DFT results

## zirconium titanium tantalum silicide ZrTiTa<sub>2</sub>Si<sub>2</sub> (space group Amm2, #38)
DFT-LDA results
near-Fermi-level density of states (DOS, window half-width ≈ 0.2 eV): 0.872 states/eV per atom

## PbSn4Se5 (space group I4/mmm), +0.75% uniaxial strain along [100]
GGA-PBEsol results
E<sub>strained</sub> − E<sub>unstrained</sub>: 0.261 meV atom⁻¹
σ (uniaxial, tension positive): 0.436 GPa

## Hf2SnGeO8 (space group Immm)
GGA-PBE results
calculated minimum direct band gap: 2.070 eV

## magnesium bismuth titanium oxide MgBi<sub>2</sub>TiO<sub>6</sub> (space group R3, #146)
DFT-LDA results
mean atomic volume: 12.0 Å3/atom

## anhydrite (CaSO<sub>4</sub>), biaxially strained by +0.5% in the (100) plane
r2SCAN+rVV10 results
m<sub>e</sub>*: 0.52 m_e

## Li<sub>3</sub>Cl<sub>2</sub>Br (space group P-6m2, #187)
revPBE+D3(BJ) results
harmonic average of the effective mass of holes over crystal directions: 0.783 m_e

## Ni2CuSn (space group R3m), +2% biaxial strain in the (0001) plane
GGA-PBEsol results
mean atomic volume: 13.2 Å3/atom
observed: unstrained Ni2CuSn (Fm-3m): volume = 13.05 Å³/atom (diffraction)

## columbite TiO<sub>2</sub>, under 6 GPa pressure
PW91 results
remark: doubtful
m<sub>e</sub>*: 2.04 m_e
observed: TiO2 (anatase, I41/amd) at ambient pressure: electron mass = 1 m_e (smallest effective mass, slightly oxygen-deficient)

## SnSiO<sub>4</sub> (space group P-3m1, #164)
GGA-PBE results
remark: without LO-TO splitting
top zone-centre optical mode: 1096 cm⁻¹

## B<sub>6</sub>PSb<sub>5</sub> (space group P3m1, #156)
TPSS results
mean atomic volume: 17.2 Å3/atom

## Ba<sub>2</sub>SbNbO<sub>6</sub> (space group Amm2, #38), under 7.5 GPa pressure
r2SCAN meta-GGA results
calculated bandgap: 0.00 eV

## barium aluminum tin oxide BaAl<sub>2</sub>SnO<sub>6</sub> (space group R32, #155)
SevenNet-0+D3(BJ) (machine-learned potential) results
remark: without LO-TO splitting
top zone-centre optical mode: 745 cm⁻¹